compound  space group  system  measured  functional  result
tetragonal BAs  I4̄m2  C_B, 12.5% C-doped, under -0.8% (001) epitaxial strain  -  DFT-PBE  lattice constant a 3.381 Å; lattice constant c 4.820 Å; mean distance from the doped site to its 4 nearest neighbours 2.097 Å; change in volume per atom -0.291 %
orthorhombic CdSb  Pbca  -  a = 6.471 Å (286 K, on the paper's own axes), density 6.92 g/cm³ (orthorhombic)  DFT-PBEsol  lattice constant a 6.443 Å; lattice constant b 8.258 Å; lattice constant c 8.547 Å; density 6.841 g/cm³; mean distance to the nearest neighbour 2.800 Å; shortest distance between two atoms 2.800 Å
orthorhombic Ga₂AlAs₃  Imm2  -  -  DFT-r2SCAN  lattice constant a 4.014 Å; lattice constant b 12.03 Å; lattice constant c 5.666 Å; density 4.749 g/cm³; mean distance to the nearest neighbour 2.454 Å; shortest distance between two atoms 2.452 Å
SnGe2  P3m1  -  -  DFT-PBEsol  lattice constant a 4.225 Å; lattice constant c 10.37 Å; density 5.470 g/cm³; mean distance to the nearest neighbour 2.551 Å; shortest distance between two atoms other than H 2.460 Å
monoclinic GeSi₂O₆  C2  -  -  DFT-PBEsol  lattice constant a 8.665 Å; lattice constant b 4.932 Å; lattice constant c 5.511 Å; density 3.170 g/cm³; mean distance to the nearest neighbour 1.639 Å; mean distance from Ge to its 4 nearest neighbours 1.741 Å
ZrSSe  -  atomically thin sheet  -  DFT-PBE  lattice constant a 6.477 Å; lattice constant b 7.485 Å; height between the outermost atoms 3.221 Å
rhombohedral Ti₂Pt₂GeSi  R3m  -  -  DFT-PBEsol  lattice constant a 4.158 Å; lattice constant c 20.39 Å; density 9.571 g/cm³; mean distance to the nearest neighbour 2.527 Å; shortest distance between two atoms 2.508 Å
hexagonal Hf₃Cu₄Ge₂  P6̄2m  -  -  DFT (LDA)  lattice constant a 6.241 Å; lattice constant c 3.926 Å
monoclinic Zr₂SiGe  P2₁/m  Nb_Zr (next to 3 Ge and 4 Si), 25% Nb-doped  -  DFT-PBE  lattice constant a 5.297 Å; lattice constant b 3.823 Å; lattice constant c 7.008 Å; mean distance from the doped site to its 7 nearest neighbours 2.780 Å; change in volume per atom -3.138 %
NbSi3C4  P3m1  -  -  DFT-r2SCAN  lattice constant a 3.147 Å; lattice constant c 10.59 Å
rhombohedral TlGaSeTe  R3m  -  -  PBE+D3(BJ)  lattice constant a 4.097 Å; lattice constant c 24.81 Å; density 6.642 g/cm³; mean distance to the nearest neighbour 2.664 Å; mean spacing of the layers 8.269 Å
tetragonal HfZr₃C₄  P4/mmm  -  -  DFT-PBEsol  lattice constant a 3.291 Å; lattice constant c 9.311 Å
monoclinic ZrTi₃O₈  Pm  -  -  DFT-PBEsol  lattice constant a 6.040 Å; lattice constant b 3.791 Å; lattice constant c 9.185 Å
rhombohedral HfNbCN  R3m  O_N, 14.3% O-doped  -  DFT (LDA)  lattice constant a 3.149 Å; lattice constant c 15.52 Å; mean distance from the doped site to its 6 nearest neighbours 2.315 Å; change in volume per atom 0.274 %
hexagonal Zr₄CdSnC₂  P6̄m2  -  -  DFT (LDA)  lattice constant a 3.307 Å; lattice constant c 14.68 Å
hexagonal AgIn  P6̄m2  Au_Ag, 1-in-18 replacement  -  DFT-PBE  lattice constant a 3.275 Å; lattice constant c 4.626 Å; mean distance from the doped site to its 12 nearest neighbours 3.146 Å; change in volume per atom 0.754 %
Ag  -  (111)-oriented slab, thickness ≈ 10 Å  -  DFT-PBE  lattice constant a 2.934 Å; mean distance to the nearest neighbour 2.916 Å; height between the outermost atoms 7.137 Å
Sn₃TeSe₅  -  atomically thin sheet  -  DFT-r2SCAN  lattice constant a 6.727 Å; lattice constant b 11.66 Å; mean distance to the nearest neighbour 2.736 Å; height between the outermost atoms 3.372 Å; mean distance from Te to its 3 nearest neighbours 2.910 Å
tetragonal Pb₂ZrTiO₆  P4mm  -  -  DFT-PBEsol  lattice constant a 3.995 Å; lattice constant c 8.409 Å; density 8.036 g/cm³; mean distance to the nearest neighbour 2.066 Å; mean distance from Zr to its 5 nearest neighbours 2.035 Å
trigonal Cs₂PtC₂  P3̄m1  -  a = 5.63, c = 5.229 Å (diffraction)  DFT-PBEsol  lattice constant a 5.584 Å; lattice constant c 5.215 Å
MgZnSe2  P3m1  -  -  DFT-r2SCAN  lattice constant a 4.103 Å; lattice constant c 6.727 Å
tetragonal FeCoNi  I4mm  -  -  DFT-PBE  lattice constant a 2.492 Å; lattice constant c 10.85 Å; density 8.551 g/cm³; mean distance to the nearest neighbour 2.487 Å; shortest distance between two atoms 2.484 Å
rhombohedral Y₂Sc₅N₇  R3̄m  -  -  DFT-r2SCAN  lattice constant a 3.270 Å; lattice constant c 56.06 Å
monoclinic SnGe₅Si₂  Cm  In_Ge (site 2 of 3), 10% In-doped  -  DFT-PBE  lattice constant a 8.222 Å; lattice constant b 8.297 Å; lattice constant c 7.131 Å; mean distance from the doped site to its 4 nearest neighbours 2.653 Å; change in volume per atom 2.767 %
orthorhombic LaScO₃  -  -  a = 5.791, b = 8.095, c = 5.68 Å (diffraction, on the paper's own axes), density 5.786 g/cm³ (perovskite, from unit-cell volume)  DFT-PBE  lattice constant a 5.843 Å; lattice constant b 8.151 Å; lattice constant c 5.700 Å; density 5.673 g/cm³; mean distance to the nearest neighbour 2.171 Å; shortest distance between two atoms 2.114 Å
fluorite-type CoSi2  Fm-3m  Ni substituting for Co, 1 in 8  -  DFT-r2SCAN  lattice constant a 5.318 Å; mean distance from the doped site to its 8 nearest neighbours 2.327 Å; change in volume per atom 0.272 %
rhombohedral Sc₄O₃S₃  R32  -  -  DFT-r2SCAN  lattice constant a 5.850 Å; lattice constant c 16.21 Å
HfZr₂Se₆  -  P_Se in a sheet, 1-in-24 replacement  -  DFT-PBEsol  lattice constant a 6.423 Å; height between the outermost atoms 3.200 Å; mean distance from the doped site to its 3 nearest neighbours 2.517 Å; change in area per atom -1.128 %
Ga4Te2SeS  P3m1  Sn substituting for Ga (site 4 of 4), 25% Sn  -  PBE+D3(BJ)  lattice constant a 3.844 Å; lattice constant c 16.52 Å; mean distance from the doped site to its 4 nearest neighbours 2.907 Å; change in volume per atom 0.049 %
triclinic Hf₃ZrTi₂N₆  P1̄  Nb_Ti, 1-in-4 replacement  -  DFT-r2SCAN  lattice constant a 3.167 Å; lattice constant b 5.464 Å; lattice constant c 8.339 Å; mean distance from the doped site to its 6 nearest neighbours 2.260 Å; change in volume per atom 0.849 %
Ga4Al3P7  R3m  Si substituting for Ga (site 1 of 4), 25% Si  -  DFT-PBE  lattice constant a 3.909 Å; lattice constant c 65.31 Å; mean distance from the doped site to its 4 nearest neighbours 2.308 Å; change in volume per atom -1.341 %
ferroelectric LiTaO₃  R3c  -  a = 5.151, c = 13.773 Å (single crystal, 298 K, near-stoichiometric composition), density 7.46 g/cm³ (trigonal (3m), single crystal)  DFT-PBE  lattice constant a 5.193 Å; lattice constant c 13.93 Å; density 7.226 g/cm³; mean distance to the nearest neighbour 1.956 Å; shortest distance between two atoms 1.929 Å